Compound; Symmetry; System; Functional; Volume [Å³ per atom]; experiment
trigonal Nb₂TaZrN₄; P3m1; -2.4% biaxial strain in the (0001) plane; SevenNet-l3i5 (machine-learned potential); 11; -
orthorhombic ordered CsCl₀.₂₅Br₀.₇₅; Cmmm; -0.5% biaxial strain in the (001) plane; PBE; 41; -
antifluorite dimagnesium germanide; -; -; r2SCAN; 21; -
monoclinic SnHfSr₂O₆; C2/m; -1% biaxial strain in the (001) plane; AM05; 13; -
Cu2CoSnSe4; I-42m; -; PBEsol; 22; volume = 22.72 Å³/atom (diffraction)
orthorhombic BAlSbAs; Pmc2₁; Pm order with 67% unlike pairs; PBEsol; 20; -
orthorhombic Ni₃Fe; Pmmm; -; LDA; 10; Ni3Fe (Pm-3m): volume = 11.14 Å³/atom (diffraction)
orthorhombic PAsO₄; Cmcm; -; SevenNet-0 (machine-learned potential); 13; PAsO4 (Pnma): volume = 12.71 Å³/atom (diffraction)